## titanium disulfide [No. 12]
LDA (VWN) results
remark: doubtful: the gap is so narrow that the bands may be crossed or inverted
calculated band gap: 0.04 eV
lab value: TiS2 (C6 (CdI2 type), P-3m1): optical gap 0.7 eV (298 K, near-stoichiometric, slightly Ti-rich)

## AgCd2GaSe4 [I-42m]
OFR2 results
conduction-band effective mass: 0.07 m_0

## CsLuO2 [P63/mmc]
DFT (PBEsol) results
θD^el: 311.9 K

## ZnMg5O6 [No. 123], +1% (001) biaxial strain
r2SCAN meta-GGA results
strain energy: 1.747 meV per atom
mean in-plane normal stress in the tension-positive convention: 3.160 GPa

## alpha-lead(II) oxide [No. 129], -1.5% (110) biaxial strain
DFT-LDA results
V/N: 18.9 A^3/atom
lab value: unstrained PbO (P4/nmm): volume 19.83 Å³/atom (295 K, diffraction)

## ZrMnCu2Te4 [No. 42]
PBEsol+U results
calculated band gap: 0.96 eV

## Sr2Pb4Sb3As [Cm]
r2SCAN meta-GGA results
reciprocal of the direction-averaged inverse hole effective mass: 0.436 m_0
GH: 18.00 GPa
Young's modulus (Voigt–Reuss–Hill average): 44.85 GPa
Poisson's ratio (Voigt–Reuss–Hill average): 0.246
longitudinal sound speed in the polycrystalline material: 2.765 km s⁻¹

## Na2LaBiTeS3 [Pm], +1% uniaxial strain along [001], other dimensions held
evGW@r2SCAN results
calculated lowest direct band-gap energy E_dir: 3.304 eV

## AlIn2P2As [No. 156], (0001) in-plane biaxial strain of +1%, no out-of-plane cell relaxation
RS-DDH results
calculated band gap: 1.45 eV

## BaCa4Te5 [C2/m]
DFT (PBEsol) results
V/N: 33.2 A^3/atom

## SrBa2Cl6 [No. 189], +4.5% shear deformation between [1-100] and [0001]
B3LYP results
calculated lowest direct band-gap energy E_dir: 6.045 eV

## BiMgRbBr6 [No. 149], constrained to the CsMgBiBr6 lattice
r2SCAN0 results
calculated lowest direct band-gap energy E_dir: 5.418 eV

## Bi2Au3Na2Cs [No. 166]
r2SCAN meta-GGA results
remark: doubtful: the gap is so narrow that the bands may be inverted
reciprocal of the direction-averaged inverse hole effective mass: 0.080 m_0

## Al3GaBP5 [No. 160], +1% (0001) biaxial strain
HSE06 hybrid DFT results
calculated band gap: 1.61 eV

## In2NiY [No. 63]
r2SCAN meta-GGA results
DOS within ~0.4 eV of EF: 0.436 states/eV per atom

## PbCuY3S7 [No. 173]
HSE06 hybrid DFT results
V/N: 21.6 A^3/atom

## L12 Pt3In [Pm-3m], +1.6% biaxial strain in the (111) plane, other dimensions held
DFT (PBEsol) results
remark: without LO-TO splitting
highest phonon wavenumber at q = 0 (without LO–TO splitting): 173 cm^-1

## L21 AlRh2Mn
HSE06 hybrid DFT results
V/N: 13.7 A^3/atom

## AlGaSb2 [No. 25]
DFT (PBEsol) results
compression modulus: 53 GPa

## TeSeO6 [No. 148], 1/1 superlattice
r2SCAN+rVV10 results
conduction-band effective mass: 0.46 m_0

## Cu3Fe [No. 123]
PBEsol+SOC results
total magnetic moment per atom: 0.00 μ_B/atom

## GeSi9C2 [Pmm2], +1.6% uniaxial strain along [100]
HSEsol results
calculated band gap: 0.00 eV

## AlZr6C [No. 148]
r2SCAN meta-GGA results
V/N: 20.5 A^3/atom

## BiSbTe3 [P21/m]
DFT-LDA results
calculated lowest direct band-gap energy E_dir: 0.533 eV

## Zr3Mg [No. 187]
PET-OMat-S (machine-learned potential) results
GH: 28.52 GPa
Young's modulus (Voigt–Reuss–Hill average): 75.32 GPa
elastic modulus C11: 105.3 GPa
elastic modulus C12: 52.56 GPa
elastic modulus C13: 44.43 GPa
elastic modulus C33: 138.0 GPa

## Zn3Cd3MgTe7 [No. 160]
DFT (PBEsol) results
lowest zone-center optical phonon frequency (negative if imaginary): 17.48 cm^-1

## Mg3Y3CuSi2 [P-62m]
r2SCAN meta-GGA results
remark: doubtful
phonon-limited in-plane resistivity ρab at 300 K: 106.1 micro-ohm cm
phonon-limited resistivity along the c axis at 300 K: 37.52 micro-ohm cm
λ: 0.138
mean free path of electrons at 300 K: 12.20 nm

## CuIrZr [No. 63], at a pressure of 20 GPa
DFT (PBEsol) results
V/N: 14.7 A^3/atom

## CoPdNi4 [P3m1], +2.4% uniaxial strain along [11-20]
EAM (force field) results
strain energy: 3.298 meV per atom
tension-positive uniaxial stress: 3.501 GPa

## BaAgI2Br [C2]
r2SCAN+D3(BJ) results
ΔEf: -1.63 eV per atom

## K2B2ZrO6 [No. 166]
DFT (PBEsol) results
V/N: 12.8 A^3/atom
lab value: volume 12.83 Å³/atom (diffraction)

## Al2In3P2As3 [No. 160], constrained to the In3Ga2P2As3 lattice
DFT (PBEsol) results
lowest zone-center optical phonon frequency (negative if imaginary): 34.50 cm^-1